DFT results

* CdKSbBr3Cl3 [P1]: r2SCAN average volume per atom 33.2 Å3/atom
* Sn2BeMgP2As2 [P1], under biaxial strain of +2% in the (001) plane: HSE06 average volume per atom 23.9 Å3/atom
* VNi2Si3 [P-4m2]: HSE06 average volume per atom 13.1 Å3/atom
* Sn6SiC [P3m1]: PET-OMat-S (machine-learned potential) average volume per atom 29.2 Å3/atom
* Al3In3P5Sb [Cm]: PBEsol+D3 electron effective mass m* 0.16 m_e
* HfZnCu2Se4 [I-42m]: LDA (remark: doubtful: it includes the strain energy of another functional's geometry) ΔEf -0.56 eV atom⁻¹
* Nb3Mo5 [P4/mmm]: PBEsol lowest zone-center optical phonon frequency (negative if imaginary) 71.94 1/cm, phonon-induced electrical resistivity parallel to the basal plane at 300 K 3.773 micro-ohm cm, ρph(300 K) along c 4.967 micro-ohm cm, λe-ph 0.209, 300 K electron mean free path 21.46 nm
* NiAgSn [I4/mmm]: HSE12s D(E) averaged from about 0.2 eV below to about 0.2 eV above EF 0.465 states/eV per atom
* Sr3Ti2ZrO9 [P-3m1]: HSE06 K0 182 GPa
* Al2Ga3AsSb4 [Imm2], +1.5% uniaxial deformation along [010], cell otherwise fixed: PET-OMat-S (machine-learned potential) lowest zone-center optical phonon frequency (negative if imaginary) 45.24 1/cm
* B19 AuTi, under biaxial strain of -1% in the (100) plane: PET-OMat-S (machine-learned potential) strain energy per atom 2.468 meV per atom, mean biaxial stress (tension positive) -2.345 GPa
* Li3Na5O4 [P-43m]: PBEsol average ε∞ 3.096, mean long-wavelength refractive index 1.760, birefringence (ne − no) 0.000
* SnMnLa2 [R3m]: HSE06 (remark: not the ground state) D(E) averaged from about 0.2 eV below to about 0.2 eV above EF 0.777 states/eV per atom, DOS spin polarization near EF -27.27 %, maximum local spin moment 4.442 Bohr magnetons
* AgPdY2 [Fm-3m]: N12-SX D(E) averaged from about 0.2 eV below to about 0.2 eV above EF 0.528 states/eV per atom, mean Fermi velocity ⟨vF⟩ 7.569 10⁵ m/s
* ZnMnHg2S2Se2 [P1], (001) in-plane biaxial strain of +3%, no out-of-plane cell relaxation: LDA maximum local spin moment 4.631 Bohr magnetons
* GdAuF6 [R-3]: r2SCAN (remark: doubtful: it relaxed to a cell whose proportions differ from the given one's by over 8%; without LO-TO splitting) highest Γ-point phonon frequency 540 1/cm
* MgCd2ZnO4 [Amm2]: r2SCAN+D4 calculated minimum direct band gap 0.839 eV
* V2Mg2O7 [C2/m]: r2SCAN (remark: doubtful) electron effective mass m* 2.30 m_e
* Mo5Ta3 [C2]: HSE06 ΔEf -0.17 eV atom⁻¹
* Cu2Sc3Mg [P4/mmm]: PET-MAD-S 1.6 (machine-learned potential) lowest zone-center optical phonon frequency (negative if imaginary) 87.74 1/cm
* ScCa2BiO6 [R3]: HSE06 calculated VBM–CBM gap 3.88 eV
* AuFr4Br3 [Cmmm]: r2SCAN lowest zone-center optical phonon frequency (negative if imaginary) 16.44 1/cm
* CuPt2Ge [Cmmm]: PBEsol lowest zone-center optical phonon frequency (negative if imaginary) -69.73 1/cm
* Ag2Cs2SiC3 [Pmm2]: HSE06 calculated VBM–CBM gap 2.18 eV
* CaSn2Se3 [Immm], +0.75% shear strain between [001] and [010]: SG4 (remark: doubtful) average ε∞ 18.39, mean long-wavelength refractive index 4.288
* Sn2CaBaTe4 [P2/m]: r2SCAN calculated VBM–CBM gap 1.30 eV
* CdSnN2 [I-42d]: PBEsol+SOC average volume per atom 15.4 Å3/atom
* ThRb2Cl4IBr [Cm]: MS0 (remark: doubtful) directional harmonic mean hole mass ⟨1/mh*⟩⁻¹ 4.915 m_e
* HgMg7O8 [Cmmm]: DD-r2SCANH calculated minimum direct band gap 4.698 eV
* CoRh5 [P4/mmm]: PBEsol a 2.659 Å, lattice parameter c 11.06 Å, density 12.18 g/cm3, ⟨dNN⟩ 2.606 Å
* SnBa4SiSe8 [Pm]: r2SCAN (remark: without LO-TO splitting) highest Γ-point phonon frequency 422 1/cm
* antifluorite Rb2S: MACE-MPA-0 (machine-learned potential) average volume per atom 39.9 Å3/atom; vs experiment: volume 37.31 Å³/atom (diffraction)